How well do first-principles methods describe VO2 (Pnma)?

Density. Calculations give 3.48 g/cm³ with DFT-PBE. In the lab it is 4 g/cm³ (paramontroseite, orthorhombic).

Volume. Calculations give 13.19 Å³/atom with DFT-PBE. Measurements give 11.21 Å³/atom (diffraction).